formula	functional	theoretical E_g (direct) [eV]	experimental value
tetragonal AsCu₃S₄	HSE06 hybrid DFT	0.85	band gap 1.2 eV